Simulation summary

compound & symmetry & system & lab value & theory & remark & result \\
\hline
Mg$_2$CdZnO$_4$ & #123 & N$_{\mathrm{O}}$ (next to 2 Cd and 4 Mg), 1/16 substitution & - & LDA & doubtful & net spin moment of the cell 0.228 μB; largest spin moment on one atom 0.060 μB \\
NiCoSi4 & R-3m & neutral Co vacancy, 24-atom cell, from the pure elements & - & PBE & - & defect formation energy 2.93 eV \\
Sn$_2$SiGeO$_8$ & #71 & - & - & HSE06 & doubtful: it includes the strain energy of another functional's geometry & energy of mixing from SnSiO4 and SnGeO4 in the Cmmm structure 4.028 meV/atom \\
MoReNi$_4$ & #12 & (100) slab, slab thickness = 3.8 Å & - & PBE & - & calculated band gap 0.00 eV \\
Mo2S3Se & Cm & sheet, 1 layer & - & LDA & doubtful & electron affinity 4.53 eV \\
Ta$_4$Nb$_2$CN$_2$ & #5 & - & - & PBEsol & - & density of states within about 0.4 eV of the Fermi level 0.341 states/eV per atom \\
Ge$_3$C & #156 & (11$\bar{2}$0) slab, slab thickness = 5.5 Å & - & optB88-vdW & doubtful & density of states within about 0.2 eV of the Fermi level 0.135 states/eV per atom \\
monoclinic indium monoselenide & #12 & two-dimensional crystal, number of layers: 1 & - & r2SCAN+D3(BJ) & - & mean distance to the nearest neighbour 2.650 Å; height between the outermost atoms 3.376 Å; lattice constant a 4.036 Å; lattice constant b 11.08 Å \\
WSSe & #164 & two-dimensional crystal, 2L & WSSe (alloy, P63/mmc): optical gap = 1.77 eV (1 layer, micro-photoluminescence peak) & HSE06@PBE & - & calculated smallest direct gap 2.321 eV \\
MnSTe & #29 & (100) slab, slab thickness = 5.9 Å & - & PBE & doubtful: it includes the strain energy of another functional's geometry & surface energy 0.00 J/m² \\
Al$_3$BN$_4$ & - & two-dimensional crystal & - & PBE+D3 & - & mean in-plane Young's modulus of the sheet 135.8 N/m \\
Ta$_2$MoSi$_6$ & #21 & (001) slab, slab thickness = 19.6 Å & - & r2SCAN+rVV10 & doubtful: it includes the strain energy of another functional's geometry & surface energy 2.63 J/m² \\
SiGe & #6 & v$_{\mathrm{Si}}^{×}$ (site 3 of 4), 32-atom supercell, Ge-rich conditions & - & PBEsol & doubtful & defect formation energy 2.34 eV \\
MgZnO$_2$ & #31 & (100) slab, slab thickness = 6.6 Å & - & PBE+D3 & - & electron affinity 3.73 eV \\
ilmenite-type manganese metagermanate & - & - & ordered moment = 4.6 μB (for Mn, 4.2 K, time-of-flight neutron powder diffraction) & r2SCAN & - & largest spin moment on one atom 4.507 μB \\
Ag & R-3m & (10-11) surface, 4.9 Å film & - & LDA & - & density of states within about 0.2 eV of the Fermi level 0.307 states/eV per atom \\
Ti$_2$MoSi$_6$ & #21 & (001) slab, slab thickness = 6.5 Å & - & r2SCAN & - & surface energy 2.05 J/m² \\
LiAlSi & #129 & Cd$_{\mathrm{Al}}$, 25% Cd doping & - & PBE & - & density of states within about 0.4 eV of the Fermi level 0.211 states/eV per atom \\
ZrSnHf2Si4O16 & Immm & - & - & PBE & - & density 6.198 g/cm³; mean distance to the nearest neighbour 1.864 Å; lattice constant a 6.402 Å; lattice constant b 6.572 Å; lattice constant c 11.91 Å; mean distance from Sn to its 6 nearest neighbours 2.074 Å \\
V$_6$HgGe & #200 & - & - & PBEsol & doubtful & density of states within about 0.4 eV of the Fermi level 1.363 states/eV per atom; spin polarisation near the Fermi level -2.70 % \\
AlGa$_2$As$_3$ & #36 & (010) slab, slab thickness = 10.4 Å & - & PBEsol & - & ionization potential 5.09 eV \\
La$_5$YTa$_2$O$_{14}$ & #12 & - & - & MACE-MPA-0 (machine-learned potential) & doubtful: the cell and its end members may not have kept one structure & energy of mixing from La3TaO7 and Y3TaO7 in the Cmcm structure 17.75 meV/atom \\
strontium hydride & #225 & (111) slab, slab thickness = 10.2 Å & - & PBEsol & doubtful: it includes the strain energy of another functional's geometry & surface energy 0.36 J/m² \\
niobium metal & #229 & - & - & PBE & - & density of states within about 0.4 eV of the Fermi level 1.345 states/eV per atom \\